{"compound": "BaNH", "space_group": "I4mm", "method": "HSE06, on the structure from r2SCAN", "high-frequency dielectric constant (HSE06)": 4.23}
{"compound": "CaMgPd", "space_group": "P-62m", "method": "r2SCAN meta-GGA", "r2SCAN electron-phonon resistivity at 300 K in the lowest-resistivity direction [uOhm cm]": 9.08, "resistivity anisotropy ρ_max/ρ_min (r2SCAN)": 1.15, "Ziman resistivity ρ_e-ph at T = 77 K (r²SCAN) [uOhm cm]": 1.62, "phonon-limited temperature coefficient of resistivity α (r2SCAN, 300 K) [% per K]": 0.36, "electron mean free time in the Drude model at 300 K [fs]": 26.7, "ħω_p (r²SCAN) [eV]": 4.40}
{"compound": "PdCu4Zn2", "space_group": "C2/m", "method": "r2SCAN meta-GGA", "magnetic moment [μ_B/atom]": 0.00}
{"compound": "MgAlGe", "space_group": "P4/nmm", "method": "DFT (PBEsol)", "E_form [eV per atom]": -0.09}
{"compound": "ZrV2O7", "space_group": "R-3", "method": "r2SCAN meta-GGA", "ε_∞": 3.58, "minimum optical vibrational frequency [cm-1]": 74, "wavenumber of the highest vibrational mode at the Brillouin zone center with TO–LO splitting [cm-1]": 1019, "largest principal refractive index": 1.91, "largest principal Born effective charge of Zr [e]": 8.03}
{"compound": "SrHgSiS4", "space_group": "Ama2", "method": "r2SCAN meta-GGA", "magnetic moment [μ_B/atom]": 0.00}
{"compound": "Hf2MoB6", "space_group": "R-3m", "method": "r2SCAN meta-GGA", "V/N [Å^3/atom]": 9.5}
{"compound": "Cs2Pd3Si3", "space_group": "C2", "method": "r2SCAN+rVV10", "spin polarization of the current (negative for minority spin) [%]": 0.0, "v_F (rms) [10⁵ m/s]": 3.04, "smallest principal value of the plasma frequency tensor [eV]": 0.82, "resistivity scaling figure of merit ρ_0 × λ [10⁻¹⁶ Ω m²]": 116.4, "(ρλ)_min (best transport axis) [10⁻¹⁶ Ω m²]": 63.4, "highest ρλ among the transport axes [10⁻¹⁶ Ω m²]": 204.4}
{"compound": "PdS", "space_group": "P42/mmc", "method": "r2SCAN meta-GGA", "theoretical density [g/cc]": 6.10, "decomposition energy ΔE_d (compound minus competing phases) [meV per atom]": 8, "cohesive energy of the solid [eV per atom]": 3.99, "experiment": "PdS (P42/m): density 6.6 g/cm³ (298 K), cohesive energy 724 kJ/mol (heats of formation)"}
{"compound": "Cd2Pb3", "space_group": "I4/mmm", "method": "r2SCAN meta-GGA", "theoretical density [g/cc]": 10.22, "decomposition energy ΔE_d (compound minus competing phases) [meV per atom]": 40, "cohesive energy of the solid [eV per atom]": 2.08, "DOS at E_F [per eV per atom]": 0.44}
{"compound": "KCaTaS4", "space_group": "Pnma", "method": "r2SCAN+rVV10 with independent particles and HSE06's gap, at long wavelengths", "zero-frequency birefringence at the independent-particle level": 0.105, "n(0) (IPA)": 2.05}
{"compound": "Zr3O", "space_group": "R-3c", "method": "r2SCAN meta-GGA", "V/N [Å^3/atom]": 18.0, "experiment": "volume 17.83 Å³/atom (diffraction)"}